compound; symmetry; case; method; bulk modulus K [GPa]; measured
zinc-blende tantalum monocarbide; -; at 3 gigapascals; SevenNet-0 (machine-learned potential); 231; TaC (Fm-3m) at ambient pressure: bulk modulus 344 GPa (room-temperature experiment of Brown et al. 1966)
lithium hexafluorostannate; P-31m; -; DFT (PBE); 55; -
PtNi3Al4; R3; -; PET-OMat-S (machine-learned potential); 160; -
CaZn5O6; P31m; -; MACE-MPA-0 (machine-learned potential); 115; -
PdMnSbBi; P3m1; -; PET-OMat-S (machine-learned potential); 68; -
InGaAs2; P3m1; -; DFT (PBEsol); 60; -
In3P2As; P6_3mc; -; MACE-MPA-0+D3(BJ) (machine-learned potential); 65; -
yttrium indate; R3c; -; DFT (PBEsol); 150; -